Na3TcN3 (P2_1/c, #14) by DFT-HSE06 -> computed energy gap 2.4 eV
LiSr2ReN4 (P2_1/m, #11) by DFT-r2SCAN -> computed energy gap 2.2 eV
Cs2Ga2Sb2O7 (P-3m1) by DFT-HSE06 -> computed energy gap 4.7 eV
anti-K2NiF4-type Ca4Sb2O by G0W0 with spin-orbit coupling -> computed energy gap 1.9 eV
Ge2As2Te5 (P-3m1, #164), start: HSE06 by GW (G0W0 from HSE06) -> computed energy gap 0.5 eV
zirconium nitride fluoride (ZrNF) (Pmmn, #59) by DD-r²SCANH with spin-orbit coupling -> computed energy gap 3.6 eV
Gd3NbO7 (Cmcm, #63) by DFT-HSE06 -> computed energy gap 4.3 eV
spinel zinc gallate (Fd-3m, #227) by DD-r²SCANH with spin-orbit coupling -> computed energy gap 5.6 eV
ZnHfN2 (Pna21) by DFT-HSE06 -> computed energy gap 3.7 eV
Cd3ZnS4 (P-43m, #215) by DD-RSH-CAM with spin-orbit coupling -> computed energy gap 2.9 eV
AsS2 (P21) by DD-RSH-CAM with spin-orbit coupling -> computed energy gap 2.3 eV
ZnAlAsS (R3m, #160) by DFT-HSE06 -> computed energy gap 2.3 eV
SmPdGa (Pnma, #62) by DFT-r2SCAN (remark: 4f levels left out) -> computed energy gap 0.0 eV
BaGa2As2 (P2/m) by DFT-HSE06 -> computed energy gap 0.5 eV
Y2P4O13 (C2/c) by DFT-HSE06 -> computed energy gap 7.5 eV
Sr2SiSe4 (Ama2, #40) by DD-RSH-CAM with spin-orbit coupling -> computed energy gap 4.0 eV
CaB2C6 (Amm2, #38) by DFT-HSE06 -> computed energy gap 0.9 eV
cobalt dioxide (CoO2) (I4/m, #87) by DFT-HSE06 -> computed energy gap 1.8 eV
AgBiP2Se6 (R-3, #148) by DD-r²SCANH with spin-orbit coupling -> computed energy gap 1.8 eV [expt.: band gap = 1.4 eV (powder, 295 K, diffuse reflectance)]
layered LiMoO2 (R-3m) by DFT-r2SCAN -> computed energy gap 0.0 eV
Ga2As2Te5 (P-3m1, #164) by rev-vdW-DF2 -> computed energy gap 0.0 eV
MgTaO4 (P-1, #2) by DFT-HSE06 -> computed energy gap 4.8 eV
SmCuAsO (P4/nmm) by DFT-HSE06 (remark: 4f levels left out) -> computed energy gap 0.0 eV
TmAlS3 (Ama2) by HSE06+D3 (remark: 4f levels left out) -> computed energy gap 3.2 eV
Ag8CdZn15Ga8S32 (I-4) by r²SCANh -> computed energy gap 2.6 eV
Bi24RuAs7S48 (P1, #1) by DFT-HSE06 -> computed energy gap 1.3 eV
TmSbO4 (P-1, #2) by DFT-r2SCAN (remark: 4f levels left out) -> computed energy gap 3.3 eV
α-mercury sulfide by G0W0 with spin-orbit coupling -> computed energy gap 2.3 eV [expt.: band gap = 2.1 eV (cinnabar (alpha), direct)]
KVOF4 (P21/c) by GW (G0W0 from r²SCAN) -> computed energy gap 7.3 eV
AgAs2 (P2_1/c, #14) by DFT-HSE06 -> computed energy gap 0.9 eV
CdZn2S3 (Cc, #9) by DD-RSH-CAM with spin-orbit coupling -> computed energy gap 3.5 eV
GeSb2Te4 (R3m) by HSE06+D3 -> computed energy gap 0.2 eV